{"formula": "Ir7 Ni5", "sg": "Pmm2, No. 25", "xc": "HSE12s", "theoretical electronic band gap [eV]": 0.00}
{"formula": "C1 Ga2 Y4", "sg": "I4/mmm, No. 139", "case": "at the lattice parameters of Y4CSn2", "xc": "SCAN+rVV10", "average DOS within approximately ±0.2 eV of the Fermi level [states/eV per atom]": 0.741}
{"formula": "AgAu7CuSn2", "sg": "Cm", "case": "-0.75% uniaxial strain along [100]", "xc": "PBEsol", "average DOS within approximately ±0.4 eV of the Fermi level [states/eV per atom]": 0.318, "ΔE vs. the undeformed cell [meV atom⁻¹]": 0.112, "uniaxial tensile stress (negative in compression) [GPa]": -0.309}
{"formula": "Ag1 Au1 O4 Sr2", "sg": "C2/m, No. 12", "xc": "HSE06", "theoretical direct band gap [eV]": 3.058}
{"formula": "Sb3 Se1 Y4", "sg": "Pmm2, No. 25", "xc": "PBEsol", "theoretical electronic band gap [eV]": 0.00}
{"formula": "C12H4I4Se2S4", "sg": "P-1", "case": "at 4 GPa", "xc": "ωB97X", "theoretical electronic band gap [eV]": 3.65}
{"formula": "AlB2-type tantalum diboride", "xc": "PBEsol", "elastic-constant Debye temperature T_D [K]": 652.2, "expt.": "Debye temperature 452 K (calorimetric, low-temperature heat capacity)"}
{"formula": "Bi1 Ce1 Te1", "sg": "P4/nmm, No. 129", "xc": "r2SCAN", "atomic volume [Å3/atom]": 31.9}
{"formula": "monoclinic CBr4", "sg": "C2/c", "case": "at 6 GPa", "xc": "PET-OMAD-S+D3(BJ) (machine-learned potential)", "atomic volume [Å3/atom]": 21.0, "expt.": "CBr4 (C2/c) at ambient pressure: volume 31.88 Å³/atom (diffraction)"}
{"formula": "Al5 Co3 Ge1 Ni3", "sg": "Cmm2, No. 35", "xc": "r2SCAN", "crystal density [g/cm³]": 6.661, "mean nearest-neighbor separation [angstrom]": 2.449, "cell parameter a [angstrom]": 4.065, "cell length b [angstrom]": 12.21, "cell length c [angstrom]": 5.631, "average of the 14 shortest interatomic distances from the Ni site [angstrom]": 2.646}
{"formula": "Li2ZnBr2I2", "sg": "P1", "xc": "r2SCAN", "lowest zone-center optical phonon frequency (negative if imaginary) [cm⁻¹]": 48.67, "orientationally averaged electronic relative permittivity ε_r,∞": 3.213, "long-wavelength refractive index n_∞ averaged over polarisation directions": 1.793}
{"formula": "Pt2 Se5 Te3 V2", "sg": "P3m1, No. 156", "xc": "rVV10", "crystal density [g/cm³]": 7.400, "mean nearest-neighbor separation [angstrom]": 2.631, "cell parameter a [angstrom]": 3.793, "cell length c [angstrom]": 22.87, "average of the 6 shortest interatomic distances from the V site [angstrom]": 2.672}
{"formula": "Ga5 N4 P1", "sg": "I-4m2, No. 119", "case": "under biaxial strain of +0.5% in the (001) plane", "xc": "SevenNet-0 (machine-learned potential)", "ΔE vs. the undeformed cell [meV atom⁻¹]": 0.324, "mean biaxial stress (tension positive) [GPa]": 0.766}
{"formula": "La2 Rb1 Se4 Tl1", "sg": "P-6m2, No. 187", "xc": "WC", "electron effective mass m* [m₀]": 0.92}
{"formula": "Ti2Co", "sg": "I4/mmm", "case": "+1.2% uniaxial strain along [110]", "xc": "LDA", "magnetization M [μB/atom]": 0.00}
{"formula": "Fe2 Pt2 V1", "sg": "C2/m, No. 12", "case": "uniaxial [010] strain of -1%", "xc": "PBEsol+DMFT", "max. long-lived d moment (PM state) [μ_B]": 1.693, "largest instantaneous d-shell moment m_inst [μ_B]": 2.353, "quasiparticle mass enhancement 1/Z": 2.880}